First-principles data

1. Co2SiGe (Pmc21), +1.6% uniaxial strain along [100]: DFT-PBE calculated band gap 0.0 eV
2. ordered PdSe$_{1.5}$S$_{0.5}$ (P2$_1$, monoclinic): rSCAN calculated band gap 0.0 eV
3. Zn$_3$GeO$_4$ (R3m, rhombohedral): DFT-HSE06 calculated band gap 1.3 eV
4. ordered InP$_{0.4}$As$_{0.6}$ (Imm2, orthorhombic), +1.5% biaxial strain in the (010) plane: DFT-PBEsol calculated band gap 0.0 eV [lab value: InP0.4As0.6 (alloy, F-43m): band gap = 0.79 eV (film, 77 K, photoluminescence)]
5. Sc2O2Se (I4/mmm): AM05 calculated band gap 1.1 eV
6. Pb$_2$HfTiO$_6$ (P4mm, tetragonal): DFT-HSE06 calculated band gap 3.8 eV
7. TiPtIr$_2$Si$_4$ (Pm, monoclinic), at 10 GPa: DFT-PBE calculated band gap 0.0 eV
8. InBiSb$_4$Se$_6$Te$_3$, two-dimensional crystal, +1.2% biaxial strain in its plane: r²SCAN+D4 calculated band gap 0.8 eV
9. lithium niobate (P2$_1$/c, monoclinic), -2.25% uniaxial strain along [100], other dimensions held: DFT-HSE06 calculated band gap 4.9 eV [lab value: unstrained LiNbO3 (R3c): optical gap = 3.7 eV (298 K)]
10. ordered Cd$_{0.5}$Hg$_{0.5}$I$_2$ (C2/m, monoclinic): GLLB-SC calculated band gap 1.9 eV
11. InScSe2 (I4/mcm), on the lattice of InGaSe2: DFT (LDA) (remark: doubtful: the gap is so narrow that the bands may be crossed or inverted) calculated band gap 0.1 eV
12. ScInAlN$_3$ (Imm2, orthorhombic), +0.8% uniaxial strain along [001]: AM05 calculated band gap 1.8 eV
13. BaSrZrPbO6 (Pmm2), on the lattice of BaSrTiPbO6: HSE03 calculated band gap 3.3 eV
14. LaYAl$_2$O$_6$ (P4/mmm, tetragonal), at 5 GPa: DFT-r2SCAN calculated band gap 3.7 eV
15. HfO2 (P42/nmc): GW (G0W0 from PBE) calculated band gap 6.0 eV [lab value: HfO2 (phase not stated): band gap = 6.0 eV]
16. LaPbAlTiO$_6$ (P4/nmm, tetragonal): DFT-PBEsol calculated band gap 1.6 eV